{"formula": "GeSe (010)", "sg": "Imm2, orthorhombic", "case": "film 15.8 angstroms in thickness", "xc": "MS-PBEl", "VBM depth below vacuum [eV]": 5.04, "experiment": "GeSe (orthorhombic (GeS-type, Pnma)): ionisation energy = 5.47 eV (photoemission)"}